SCAN gives InCuAg2 [P3m1] a near-Fermi-level density of states (DOS, window half-width ≈ 0.2 eV) of 0.251 states/eV per atom and a Fermi velocity averaged over the Fermi surface of 10.83 10⁵ m/s. LDA gives NdS [Fm-3m] a near-Fermi-level density of states (DOS, window half-width ≈ 0.2 eV) of 2.245 states/eV per atom, a Fermi velocity averaged over the Fermi surface of 0.998 10⁵ m/s, a spin polarisation in the vicinity of the Fermi level of 90.95 % and a highest spin magnetic moment among all atomic sites of 3.833 Bohr magnetons. PBE gives AgTi3 [Pm-3m] (+2% (001) biaxial strain, out-of-plane dimension fixed) a near-Fermi-level density of states (DOS, window half-width ≈ 0.2 eV) of 1.703 states/eV per atom, a Fermi velocity averaged over the Fermi surface of 1.609 10⁵ m/s, a spin polarisation in the vicinity of the Fermi level of -17.29 %, a highest spin magnetic moment among all atomic sites of 0.283 Bohr magnetons, a total energy per atom referenced to zero strain of 9.037 meV per atom and a ⟨σ∥⟩ (tension positive) of 4.391 GPa. optB88-vdW gives PbTi2C [P63/mmc] (+1.5% (0001) biaxial strain, out-of-plane dimension fixed) a near-Fermi-level density of states (DOS, window half-width ≈ 0.2 eV) of 0.584 states/eV per atom. PBEsol predicts that ordered W0.5Mo0.5 [R-3m] has a near-Fermi-level density of states (DOS, window half-width ≈ 0.2 eV) of 0.756 states/eV per atom, a Fermi velocity averaged over the Fermi surface of 6.874 10⁵ m/s and a total energy with respect to the CsCl structure type of 412.7 meV per atom. PBEsol predicts that AlCoAgTi [Pmmm] has a near-Fermi-level density of states (DOS, window half-width ≈ 0.2 eV) of 0.905 states/eV per atom, a Fermi velocity averaged over the Fermi surface of 3.045 10⁵ m/s, a polarization-averaged intraband plasma energy of 4.401 eV and a direction-averaged ρλ of 9.365 10⁻¹⁶ Ω m². PBEsol gives Al6Ni [R-3m] ((0001) biaxial strain, ε = -2.4%) a near-Fermi-level density of states (DOS, window half-width ≈ 0.2 eV) of 0.382 states/eV per atom, a total energy per atom referenced to zero strain of 11.04 meV per atom and a ⟨σ∥⟩ (tension positive) of -5.109 GPa. revTPSS gives RuTaCN [P63mc] (remark: doubtful: the result may owe much to the strain of another method's geometry) a near-Fermi-level density of states (DOS, window half-width ≈ 0.2 eV) of 0.217 states/eV per atom. PBEsol gives Co2GdKO6 [P4/mmm] a near-Fermi-level density of states (DOS, window half-width ≈ 0.2 eV) of 0.701 states/eV per atom, a spin polarisation in the vicinity of the Fermi level of -56.39 % and a highest spin magnetic moment among all atomic sites of 6.786 Bohr magnetons. PBE predicts that NbZrN2 [P-6m2] ((0001) biaxial strain, ε = -3%) has a near-Fermi-level density of states (DOS, window half-width ≈ 0.2 eV) of 0.319 states/eV per atom, a Fermi velocity averaged over the Fermi surface of 4.466 10⁵ m/s, a total energy per atom referenced to zero strain of 41.28 meV per atom and a ⟨σ∥⟩ (tension positive) of -20.49 GPa. revPBE predicts that NdPt5 [P6/mmm] (+1% uniaxial strain along [0001]) has a near-Fermi-level density of states (DOS, window half-width ≈ 0.2 eV) of 3.405 states/eV per atom, a spin polarisation in the vicinity of the Fermi level of 78.91 % and a highest spin magnetic moment among all atomic sites of 3.220 Bohr magnetons. PBE gives SrAg4AsBi [R3m] a near-Fermi-level density of states (DOS, window half-width ≈ 0.2 eV) of 0.179 states/eV per atom. LDA gives L10 PtFe [P4/mmm] a near-Fermi-level density of states (DOS, window half-width ≈ 0.2 eV) of 0.702 states/eV per atom, a Fermi velocity averaged over the Fermi surface of 4.817 10⁵ m/s, a spin polarisation in the vicinity of the Fermi level of -38.94 % and a highest spin magnetic moment among all atomic sites of 2.813 Bohr magnetons. When it is measured, the ordered moment is 2.8 μB (for Fe, by neutron diffraction, on a bulk sample). r2SCAN gives AlSb [R-3m] (at 8 GPa) a near-Fermi-level density of states (DOS, window half-width ≈ 0.2 eV) of 0.459 states/eV per atom and a Fermi velocity averaged over the Fermi surface of 15.55 10⁵ m/s. revPBE gives WTaSSe3 [P3m1] ((0001) biaxial strain, ε = +0.75%) a near-Fermi-level density of states (DOS, window half-width ≈ 0.2 eV) of 0.441 states/eV per atom. rev-vdW-DF2 gives a 2D sheet of Ti3Se4Te2 a near-Fermi-level density of states (DOS, window half-width ≈ 0.2 eV) of 0.388 states/eV per atom. PBE gives CrBaSb2 [I4/mmm] (uniaxial strain ∥ [001]: +1.5%) a near-Fermi-level density of states (DOS, window half-width ≈ 0.2 eV) of 0.728 states/eV per atom, a highest spin magnetic moment among all atomic sites of 3.285 Bohr magnetons, a total energy per atom referenced to zero strain of 0.642 meV per atom and a uniaxial stress (tension positive) of 0.569 GPa. r2SCAN gives FeMnO3 [R3c] (under 3 GPa) a near-Fermi-level density of states (DOS, window half-width ≈ 0.2 eV) of 0.559 states/eV per atom, a spin polarisation in the vicinity of the Fermi level of -31.50 % and a highest spin magnetic moment among all atomic sites of 3.956 Bohr magnetons. PBEsol gives ZnSnS2 [P4/mmm] a near-Fermi-level density of states (DOS, window half-width ≈ 0.2 eV) of 0.223 states/eV per atom. BLYP gives CuNiCo2 [Cm] a near-Fermi-level density of states (DOS, window half-width ≈ 0.2 eV) of 1.069 states/eV per atom, a Fermi velocity averaged over the Fermi surface of 2.565 10⁵ m/s, a spin polarisation in the vicinity of the Fermi level of -70.09 % and a highest spin magnetic moment among all atomic sites of 1.593 Bohr magnetons. PBEsol gives ZrCu [Cm] (+2.4% strain along [100], no Poisson relaxation) a near-Fermi-level density of states (DOS, window half-width ≈ 0.2 eV) of 1.031 states/eV per atom, a total energy per atom referenced to zero strain of 4.688 meV per atom and a uniaxial stress (tension positive) of 3.533 GPa. RPBE gives CsCl-type AuLi (+1.2% [001]/[110] shear strain) a near-Fermi-level density of states (DOS, window half-width ≈ 0.2 eV) of 0.230 states/eV per atom, a Fermi velocity averaged over the Fermi surface of 11.37 10⁵ m/s, a total energy per atom referenced to zero strain of 0.234 meV per atom and a σ_shear of 0.391 GPa. PBE predicts that Ga2CoFe [P4/mmm] (uniaxial strain ∥ [110]: -1.2%) has a near-Fermi-level density of states (DOS, window half-width ≈ 0.2 eV) of 0.725 states/eV per atom, a Fermi velocity averaged over the Fermi surface of 2.708 10⁵ m/s, a spin polarisation in the vicinity of the Fermi level of -56.33 % and a highest spin magnetic moment among all atomic sites of 0.584 Bohr magnetons. LDA predicts that NbS2 [P-3m1] has a near-Fermi-level density of states (DOS, window half-width ≈ 0.2 eV) of 0.521 states/eV per atom, a Fermi velocity averaged over the Fermi surface of 5.070 10⁵ m/s, an arithmetic mean of the Voigt and Reuss shear moduli of 44.69 GPa, a Young's modulus (Voigt–Reuss–Hill average) of 106.4 GPa, a second-order elastic constant C11 of 185.1 GPa and a second-order elastic constant C12 of 37.35 GPa. PBE predicts that PtPd3Ge2Si2 [Pm] (with the lattice vectors of Pd3NiGe2Si2) has a near-Fermi-level density of states (DOS, window half-width ≈ 0.2 eV) of 0.294 states/eV per atom. RPBE gives tetragonal Pt2Si a near-Fermi-level density of states (DOS, window half-width ≈ 0.2 eV) of 0.253 states/eV per atom and a Fermi velocity averaged over the Fermi surface of 10.60 10⁵ m/s. PBE predicts that ordered W0.25Mo0.75 [R-3m] (uniaxial strain ∥ [1-100]: +1.2%) has a near-Fermi-level density of states (DOS, window half-width ≈ 0.2 eV) of 0.589 states/eV per atom, a Fermi velocity averaged over the Fermi surface of 7.344 10⁵ m/s, a total energy per atom referenced to zero strain of 2.051 meV per atom and a uniaxial stress (tension positive) of 3.587 GPa. PBE+D3(BJ) predicts that CuHgO2 [P3m1] has a near-Fermi-level density of states (DOS, window half-width ≈ 0.2 eV) of 0.833 states/eV per atom and a Fermi velocity averaged over the Fermi surface of 1.823 10⁵ m/s. WC gives Bi3Ag4Sb [P-6m2] a near-Fermi-level density of states (DOS, window half-width ≈ 0.2 eV) of 0.442 states/eV per atom. PBE predicts that NbScH2 [Pmmm] (uniaxial strain ∥ [100]: +0.8%) has a near-Fermi-level density of states (DOS, window half-width ≈ 0.2 eV) of 0.470 states/eV per atom, a total energy per atom referenced to zero strain of 0.458 meV per atom and a uniaxial stress (tension positive) of 1.595 GPa. PBE predicts that HfZrN [Pmn21] has a near-Fermi-level density of states (DOS, window half-width ≈ 0.2 eV) of 0.456 states/eV per atom. PBEsol predicts that In3Ga [Cmmm] has a near-Fermi-level density of states (DOS, window half-width ≈ 0.2 eV) of 0.436 states/eV per atom.